{"compound": "CoNi2Al3", "space_group": "Cmmm", "method": "MEAM (force field)", "volume [Å³ per atom]": 11.9}
{"compound": "GaB2As3", "space_group": "Cmc21", "method": "DFT-PBEsol", "volume [Å³ per atom]": 16.2}
{"compound": "AgZn3", "space_group": "P-6m2", "method": "DFT-PBE", "volume [Å³ per atom]": 15.7}
{"compound": "InGaAl2O6", "space_group": "Cm", "method": "DFT-PBEsol", "volume [Å³ per atom]": 11.0}
{"compound": "Cu2Sb-type MnAlGe", "space_group": "P4/nmm", "method": "MACE-MPA-0 (machine-learned potential)", "volume [Å³ per atom]": 14.7, "measured": "volume = 15.15 Å³/atom (diffraction)"}
{"compound": "Si2CGe", "space_group": "R3m", "method": "PET-OMAD-S (machine-learned potential)", "volume [Å³ per atom]": 15.0}
{"compound": "CdSnSb2", "space_group": "R3m", "method": "PET-OMAD-S (machine-learned potential)", "volume [Å³ per atom]": 34.3}
{"compound": "WC-type MoN", "space_group": "P-6m2", "method": "DFT-PBEsol", "volume [Å³ per atom]": 9.9, "measured": "MoN (P63mc): volume = 10.01 Å³/atom (diffraction)"}
{"compound": "MgLiSn", "space_group": "F-43m", "method": "DFT-PBEsol", "volume [Å³ per atom]": 21.4}
{"compound": "L10 PdNi", "method": "RPBE", "volume [Å³ per atom]": 13.6}
{"compound": "ZnCdO2", "space_group": "P4/mmm", "method": "SevenNet-l3i5 (machine-learned potential)", "volume [Å³ per atom]": 12.2}
{"compound": "L12 AlNi3", "method": "EAM (force field)", "volume [Å³ per atom]": 11.0}
{"compound": "SrHfO3", "space_group": "Pnma", "method": "SevenNet-0 (machine-learned potential)", "volume [Å³ per atom]": 13.9}
{"compound": "HfTiN2", "space_group": "P4/mmm", "method": "DFT (LDA)", "volume [Å³ per atom]": 10.2}
{"compound": "γ-Ge3N4", "space_group": "Fd-3m", "method": "DFT-PBEsol", "volume [Å³ per atom]": 10.0}
{"compound": "SrCaGe", "space_group": "Pnma", "method": "SevenNet-l3i5 (machine-learned potential)", "volume [Å³ per atom]": 31.0, "measured": "volume = 30.77 Å³/atom (diffraction)"}
{"compound": "ScAlN2", "space_group": "P4/mmm", "method": "DFT (r2SCAN)", "volume [Å³ per atom]": 10.0}
{"compound": "WAl5", "space_group": "P6322", "method": "EAM (force field)", "volume [Å³ per atom]": 16.9}
{"compound": "La2NiPd3Zn3Ge3", "space_group": "P3m1", "method": "DFT-PBE", "volume [Å³ per atom]": 18.7}
{"compound": "TaAs", "space_group": "I41md", "method": "DFT-PBE", "volume [Å³ per atom]": 17.6}
{"compound": "Cs7KF8", "space_group": "Fm-3m", "method": "DFT (r2SCAN)", "volume [Å³ per atom]": 26.2}
{"compound": "SnSiO4", "space_group": "C2221", "method": "DFT-PBE", "volume [Å³ per atom]": 17.4}
{"compound": "GaB3Sb4", "space_group": "Pmm2", "method": "PET-OMat-S (machine-learned potential)", "volume [Å³ per atom]": 20.9}
{"compound": "In3GaSe4", "space_group": "Cm", "method": "SevenNet-0+D3(BJ) (machine-learned potential)", "volume [Å³ per atom]": 28.6}